Formula & Space group & System & Method & Calculated band gap [eV] & observed \\
\hline
LaO$_{3}$Sc & I4/mcm & - & DFT-HSE06 & 4.7 & LaO3Sc (Pnma): band gap 6.0 eV (onset of optical conductivity) \\
AlGaN$_{2}$ & R3m & biaxially strained by +3% in the (11-20) plane & GW (G₀W₀@PBEsol) & 3.4 & - \\
BaO$_{6}$SrTiZr & F-43m & - & DFT-PBE & 2.4 & - \\
MgO$_{2}$Zn & P-4m2 & biaxially strained by -3% in the (001) plane & GW (G₀W₀@PBE) & 3.9 & MgO2Zn (alloy, P63mc): band gap 4.5 eV (film) \\
rutile O$_{2}$Ti & P4$_{2}$/mnm & under uniaxial strain of -0.75% in the [001] direction & DFT-HSE06 & 3.4 & unstrained O2Ti (rutile, P42/mnm): band gap 3.0 eV \\
CSiTaZr & R3m & - & vdW-DF & 0.0 & - \\
cubic SrHfO3 & Pm-3m & -0.8% uniaxial strain along [110] & HSE06@PBE & 5.5 & unstrained SrHfO3 (cubic perovskite, Pm-3m): band gap 6.1 eV \\
Hg$_{2}$MgSeTe$_{2}$ & P3m1 & lattice fixed to that of MgCd$_{2}$SeTe$_{2}$ & DFT-PBE & 0.0 & - \\